Calculated properties

crystal & space group & system & theory & remark & result & lab value \\
\hline
tetragonal BaMgSb & No. 139 & - & PBEsol+D3 & - & electronic DOS in a window of about ±0.2 eV centered on the Fermi energy 0.214 states/eV per atom & - \\
tetragonal AgAu2BaZn & No. 119 & - & LDA & - & electronic DOS in a window of about ±0.2 eV centered on the Fermi energy 0.408 states/eV per atom & - \\
tetragonal Bi4Cd2SiSn & No. 82 & - & r2SCAN+SOC & - & electronic DOS in a window of about ±0.2 eV centered on the Fermi energy 0.097 states/eV per atom & - \\
tetragonal CuIrMg4 & No. 97 & - & GGA-PBEsol & - & electronic DOS in a window of about ±0.2 eV centered on the Fermi energy 0.227 states/eV per atom; polycrystalline shear modulus in the Voigt-Reuss-Hill approximation 39.10 GPa; E_Hill 99.30 GPa; elastic stiffness c11 105.5 GPa; elastic stiffness c12 67.13 GPa; elastic stiffness c13 41.55 GPa & - \\
tetragonal Pd3W & No. 139 & - & GGA-PBEsol & - & electronic DOS in a window of about ±0.2 eV centered on the Fermi energy 0.653 states/eV per atom; avg. Fermi velocity v_F 3.901 10⁵ m/s; isotropically averaged Drude plasma energy 4.638 eV; in-plane Drude plasma frequency 5.292 eV; unscreened plasma frequency along c 2.920 eV; bulk resistivity × MFP, directional mean 10.18 10⁻¹⁶ Ω m² & - \\
tetragonal AlAu2CaMg & No. 119 & - & HSE & - & electronic DOS in a window of about ±0.2 eV centered on the Fermi energy 0.454 states/eV per atom & - \\
tetragonal Ca2GaNPt & No. 123 & - & r²SCAN & - & electronic DOS in a window of about ±0.2 eV centered on the Fermi energy 0.656 states/eV per atom & - \\
orthorhombic C4MoTa2Zr & No. 47 & - & r2SCAN+SOC & - & electronic DOS in a window of about ±0.2 eV centered on the Fermi energy 0.340 states/eV per atom & - \\
trigonal CHf2N3Zr2 & No. 164 & - & GGA-PBEsol & - & electronic DOS in a window of about ±0.2 eV centered on the Fermi energy 0.262 states/eV per atom; polycrystalline shear modulus in the Voigt-Reuss-Hill approximation 163.1 GPa; E_Hill 404.7 GPa; elastic stiffness c11 506.3 GPa; elastic stiffness c12 154.1 GPa; elastic stiffness c13 113.7 GPa & - \\
L12 Fe3Pt & Pm-3m & +2.4% biaxial strain in the (110) plane & r²SCAN & - & electronic DOS in a window of about ±0.2 eV centered on the Fermi energy 0.679 states/eV per atom; avg. Fermi velocity v_F 3.723 10⁵ m/s; spin polarisation in the vicinity of the Fermi level -69.67 %; largest single-site spin moment (m_max) 3.117 μB; E_strained − E_unstrained -4.006 meV per atom; direction-averaged in-plane stress σ_ip (positive for tension) 1.692 GPa & unstrained Fe3Pt (Pm-3m): ordered moment 2.7 μB (for Fe) \\
FeB-type HfSi & - & +2.25% shear strain between [010] and [100] & r²SCAN & - & electronic DOS in a window of about ±0.2 eV centered on the Fermi energy 0.205 states/eV per atom; E_strained − E_unstrained 4.083 meV per atom; shearing stress 3.437 GPa & - \\
cubic P3Sc4Se & No. 221 & - & SCAN+rVV10 & - & electronic DOS in a window of about ±0.2 eV centered on the Fermi energy 0.198 states/eV per atom & - \\
Rh2Sn3Ge & Fmm2 & - & BEEF-vdW & - & electronic DOS in a window of about ±0.2 eV centered on the Fermi energy 0.448 states/eV per atom & - \\
tetragonal GeO4V & No. 82 & -3% uniaxial strain along [001], other dimensions held & GGA-PBEsol & - & electronic DOS in a window of about ±0.2 eV centered on the Fermi energy 0.468 states/eV per atom; spin polarisation in the vicinity of the Fermi level 99.96 %; largest single-site spin moment (m_max) 0.739 μB; E_strained − E_unstrained 2.505 meV per atom; uniaxial stress (+ tensile, − compressive) -1.344 GPa & - \\
Ti2MoAl & Ama2 & - & r²SCAN & - & electronic DOS in a window of about ±0.2 eV centered on the Fermi energy 1.279 states/eV per atom & - \\
tetragonal BLaPtRh2 & No. 123 & on the lattice of YRh2PtB & PBEsol+SOC & - & electronic DOS in a window of about ±0.2 eV centered on the Fermi energy 0.162 states/eV per atom & - \\
WZr2TiN2 & Amm2 & - & LAK & - & electronic DOS in a window of about ±0.2 eV centered on the Fermi energy 0.514 states/eV per atom & - \\
rhombohedral Al2AsSb & No. 166 & - & SOGGA11 & - & electronic DOS in a window of about ±0.2 eV centered on the Fermi energy 0.381 states/eV per atom; avg. Fermi velocity v_F 8.409 10⁵ m/s & - \\
BaZnSi & P-6m2 & - & r²SCAN & - & electronic DOS in a window of about ±0.2 eV centered on the Fermi energy 0.418 states/eV per atom; avg. Fermi velocity v_F 2.008 10⁵ m/s & - \\
orthorhombic BiCuO4 & No. 65 & +0.5% biaxial strain in the (001) plane & WC & - & electronic DOS in a window of about ±0.2 eV centered on the Fermi energy 0.400 states/eV per atom & - \\
SnIn2GeN4 & I-42m & - & HSE & - & electronic DOS in a window of about ±0.2 eV centered on the Fermi energy 0.057 states/eV per atom & - \\
trigonal C5Nb2TiW2 & No. 156 & - & OFR2 & - & electronic DOS in a window of about ±0.2 eV centered on the Fermi energy 0.499 states/eV per atom & - \\
orthorhombic Si2Zr & No. 63 & -3% biaxial strain in the (001) plane & LDA & - & electronic DOS in a window of about ±0.2 eV centered on the Fermi energy 0.208 states/eV per atom; E_strained − E_unstrained 25.46 meV per atom; direction-averaged in-plane stress σ_ip (positive for tension) -8.842 GPa & - \\
HfTiCN & P-6m2 & - & revTPSS & - & electronic DOS in a window of about ±0.2 eV centered on the Fermi energy 0.332 states/eV per atom & - \\
orthorhombic AsP2TeY4 & No. 65 & on the lattice of Sc4AsP2Te & r²SCAN & - & electronic DOS in a window of about ±0.2 eV centered on the Fermi energy 0.175 states/eV per atom & - \\
Sn2GeSi & P3m1 & - & rSCAN & - & electronic DOS in a window of about ±0.2 eV centered on the Fermi energy 0.200 states/eV per atom; avg. Fermi velocity v_F 4.456 10⁵ m/s & - \\
BaLaPd2P2 & P-3m1 & - & HSEsol+SOC & - & electronic DOS in a window of about ±0.2 eV centered on the Fermi energy 0.207 states/eV per atom & - \\
trigonal OZr2 & No. 164 & - & GGA-PBEsol & - & electronic DOS in a window of about ±0.2 eV centered on the Fermi energy 0.334 states/eV per atom; avg. Fermi velocity v_F 4.569 10⁵ m/s & - \\
tetragonal CuHfPdPt & No. 119 & +1.6% biaxial strain in the (001) plane & GGA-PBEsol & - & electronic DOS in a window of about ±0.2 eV centered on the Fermi energy 0.369 states/eV per atom; avg. Fermi velocity v_F 5.518 10⁵ m/s; direction-averaged in-plane stress σ_ip (positive for tension) 3.957 GPa & - \\
LaPdIrGe2 & I-4m2 & - & GGA-PBEsol & - & electronic DOS in a window of about ±0.2 eV centered on the Fermi energy 0.810 states/eV per atom; polycrystalline shear modulus in the Voigt-Reuss-Hill approximation 38.53 GPa; E_Hill 104.6 GPa; elastic stiffness c11 173.6 GPa; elastic stiffness c12 66.43 GPa; elastic stiffness c13 113.2 GPa & - \\
orthorhombic CaNi2Si & No. 59 & on the lattice of BaNi2Si & GGA-PBEsol & - & electronic DOS in a window of about ±0.2 eV centered on the Fermi energy 0.488 states/eV per atom & - \\
cubic CaF6NaRb2 & No. 225 & - & LAK & doubtful: the average over energy may be far from the value at the Fermi level itself, and can even change the other way & electronic DOS in a window of about ±0.2 eV centered on the Fermi energy 1.999 states/eV per atom & - \\